In4P3As (P3m1), +2.4% uniaxial strain along [0001] by GFN1-xTB (tight binding) (remark: without LO-TO splitting) -> maximum zone-center phonon frequency (no LO-TO splitting) 335 cm-1
CuBiOTe (P4/nmm, No. 129), +0.75% uniaxial deformation along [100] by r²SCAN (remark: without LO-TO splitting) -> maximum zone-center phonon frequency (no LO-TO splitting) 371 cm-1
B7N6P (R3m, No. 160) by PET-OMat-S (machine-learned potential) (remark: without LO-TO splitting) -> maximum zone-center phonon frequency (no LO-TO splitting) 1201 cm-1
CaMg5P4 (P-3m1, No. 164), biaxial ε_∥ = +2.4%, (0001) plane by GGA-PBEsol (remark: without LO-TO splitting) -> maximum zone-center phonon frequency (no LO-TO splitting) 340 cm-1
ZrTi2TaN4 (P2/m, No. 10) by GGA-PBEsol (remark: without LO-TO splitting) -> maximum zone-center phonon frequency (no LO-TO splitting) 582 cm-1
orthorhombic perovskite yttrium indium oxide by CHGNet 0.3.0+D3(BJ) (machine-learned potential) (remark: without LO-TO splitting) -> maximum zone-center phonon frequency (no LO-TO splitting) 585 cm-1 [observed: YInO3 (P63cm): highest zone-centre phonon = 611 cm⁻¹ (powder, 295 K, Raman)]
Ag2CdPbTe4 (I-42m) by LDA (remark: without LO-TO splitting) -> maximum zone-center phonon frequency (no LO-TO splitting) 161 cm-1
NaVCl6 (R-3, No. 148) by GGA-PBEsol (remark: without LO-TO splitting) -> maximum zone-center phonon frequency (no LO-TO splitting) 340 cm-1